DFT results

1. Ti5Ru3Ga2 (P3m1): HSE calculated band gap 0.00 eV
2. Pt (Fm-3m), -1.2% uniaxial strain along [001]: MN15-L calculated band gap 0.00 eV [expt.: unstrained Pt (Fm-3m): band gap 0 eV (a metal, no gap)]
3. CrO2Cl2 (P21), at 1 GPa: LC-ωPBE calculated band gap 8.85 eV
4. hafnium bismuth phosphide (Hf<sub>6</sub>Bi<sub>2</sub>P) (No. 189): SCAN+rVV10 calculated band gap 0.00 eV
5. AgAuPbO2 (C2/c): HSE calculated band gap 1.67 eV
6. rubidium yttrium thallium selenide (RbY<sub>2</sub>TlSe<sub>4</sub>) (No. 187): GGA-PBEsol calculated band gap 1.47 eV
7. Mo-Pt-Cu compound Mo<sub>3</sub>Pt<sub>2</sub>Cu<sub>3</sub> (No. 155): HSE calculated band gap 0.00 eV
8. hafnium molybdenum germanide (Hf<sub>2</sub>MoGe<sub>2</sub>) (No. 127): HSE calculated band gap 0.00 eV
9. iridium yttrium fluoride (IrYF<sub>6</sub>) (No. 148): r²SCAN (remark: doubtful: it relaxed to a cell whose proportions differ from the given one's by over 8%) calculated band gap 2.75 eV
10. A-type Y2O3 (P-3m1), -1% uniaxial strain along [11-20]: rMGGAC calculated band gap 4.90 eV [expt.: unstrained Y2O3 (bixbyite, Ia-3): band gap 5.5 eV]
11. Pb<sub>2</sub>Sn<sub>2</sub>SeS<sub>3</sub> (No. 139), in the unit cell of Ca<sub>2</sub>Sn<sub>2</sub>SeS<sub>3</sub>: HSE calculated band gap 0.00 eV
12. scandium gold zinc germanide (Sc<sub>3</sub>Au<sub>2</sub>Zn<sub>2</sub>Ge<sub>2</sub>) (No. 8): HSE calculated band gap 0.00 eV
13. tetragonal KNbO<sub>3</sub>, strained +5.4% in shear between [110] and [001]: r2SCAN0 calculated band gap 4.46 eV
14. LaFeCN (No. 129), 15 GPa: MS2 calculated band gap 0.00 eV
15. GeCl3 (R-3): DFT-LDA calculated band gap 3.38 eV
16. magnesium carbide (MgC<sub>2</sub>) (No. 139): GGA-PBEsol calculated band gap 1.31 eV
17. ZrSe3 (P21/m): HSE06+D3 calculated band gap 1.12 eV [expt.: optical gap 1.25 eV (ZrSe3 type)]
18. PdSBr (No. 12), (001) plane strained biaxially by +3%: HSE calculated band gap 1.40 eV
19. Ba2SrWO6 (C2/m), +1.5% biaxial strain in the (010) plane: HSE calculated band gap 4.29 eV
20. tantalum molybdenum nitride (TaMoN) (No. 129), +2% strain along [001], no Poisson relaxation: r²SCAN calculated band gap 0.00 eV
21. strontium iridium palladium oxide (SrIrPdO<sub>6</sub>) (No. 149): GGA-PBEsol calculated band gap 0.00 eV
22. CBr<sub>2</sub>O<sub>4</sub> (No. 33): HSE calculated band gap 3.46 eV
23. thiourea (CH<sub>4</sub>N<sub>2</sub>S) (No. 62): HSE06+D3 calculated band gap 4.61 eV
24. LiMoPO (No. 51), (100) in-plane biaxial strain of +2.4%, no out-of-plane cell relaxation: OFR2 calculated band gap 0.00 eV